First-principles data

MnRuBr6 in R3 was studied in r2SCAN+U+rVV10, where its density ρ equals 4.81 g/cm3, its energy relative to competing phases equals -7 meV per atom and its Fermi-level density of states equals 0.24 per eV per atom.
Within DFT (PBE), orthorhombic BaNiF<sub>4</sub> in Cmc2<sub>1</sub>, #36 is found to have a mean atomic volume of 15.2 Å³/atom. Measurements on BaNiF4 (Cmc21) find a volume of 14.59 Å³/atom (296 K, diffraction).
Within r2SCAN0, orthorhombic CsLiSO<sub>4</sub> in Pna2<sub>1</sub>, #33 is found to have a formation energy per atom of -2.10 eV per atom.
Within r2SCAN+D4, orthorhombic MoSb<sub>2</sub>O<sub>6</sub> in Fmm2, #42 is found to have a formation energy per atom of -1.75 eV per atom.